DFT results

[MS-B86bl] monoclinic RbCrF3 [C2/m]: maximum site-projected spin moment = 3.756 μ_B
[PBE] Zr2Nb3Fe [P63/mmc]: maximum site-projected spin moment = 0.030 μ_B
[sX-LDA] Ba2SrRuSe6 [R-3]: maximum site-projected spin moment = 2.371 μ_B
[HSE06] tetragonal WV2O6 [P42/mnm], uniaxial strain ∥ [100]: +1.5%, transverse dimensions constant: maximum site-projected spin moment = 1.641 μ_B [measured: unstrained WV2O6 (P42/mnm): ordered moment 0.9 μB (for V, neutron powder diffraction)]
[r2SCAN] CsCrS2O8 [P-3]: maximum site-projected spin moment = 2.842 μ_B
[HSE06] pyrochlore Lu2V2O7 [Fd-3m], at 6 GPa: maximum site-projected spin moment = 0.996 μ_B [measured: Lu2V2O7 (Fd-3m) at ambient pressure: ordered moment 0.95 μB (powder, for V, 5 K, SQUID saturation moment per V)]
[HSE06] tetragonal Nd2MnO4 [I4/mmm], at the lattice parameters of Nd2CuO4: maximum site-projected spin moment = 2.885 μ_B
[PBEsol+U] cubic perovskite potassium nickel trifluoride: maximum site-projected spin moment = 1.745 μ_B [measured: ordered moment 2.2 μB (perovskite, for Ni)]
[HSE06] TlFeF6 [R-3]: maximum site-projected spin moment = 4.357 μ_B
[r2SCAN] tetragonal EuCuSF [P4/nmm], ε_[001] = -1%, uniaxial: maximum site-projected spin moment = 6.563 μ_B, strain-induced change in total energy = 0.319 meV per atom, stress along the uniaxial loading direction (positive for tension) = -0.718 GPa
[r2SCAN] UCoAl [P-62m], +0.75% biaxial strain in the (0001) plane (remark: doubtful: a reported test of magnetic order or of stability may not show what is said of it): maximum site-projected spin moment = 1.837 μ_B
[AM05+U] rhombohedral FrCrTe2 [R-3m]: maximum site-projected spin moment = 3.506 μ_B